Compound & Symmetry & Case & Theory & Result & experimental value \\
\hline
BaAu2Sn2 & I4/mmm & on the lattice of BaAu2Ga2 & WC & electronic density of states near the Fermi level (within about 0.2 eV) 0.400 states/eV per atom & - \\
PbGe$_{7}$ & R3 & - & GFN1-xTB (tight binding) & mean atomic volume 24 Å³ per atom & - \\
HfTiSi & P4/nmm & - & LDA & electronic density of states near the Fermi level (within about 0.2 eV) 0.842 states/eV per atom & - \\
SrLa$_{2}$SnO$_{6}$ & R3 & - & PBEsol+D3 & mean atomic volume 16 Å³ per atom & - \\
orthorhombic perovskite LaScO$_{3}$ & - & +0.8% biaxial strain in the (001) plane & RS-DDH & calculated E$_{g}$ (direct) 6.336 eV & unstrained LaScO3 (Pnma): band gap 6.0 eV (onset of optical conductivity) \\
MgAl$_{2}$Se$_{4}$ & I$\bar{4}$ & - & r²SCAN & heat of formation -1.2 eV atom⁻¹ & - \\
L12 Pt$_{3}$Sn & Pm$\bar{3}$m & +0.5% biaxial strain in the (111) plane & rMS-RPBEl & calculated bandgap 0.0 eV & - \\
CsAlO$_{2}$ & I4$_{1}$/amd & - & WC & calculated bandgap 4.4 eV & - \\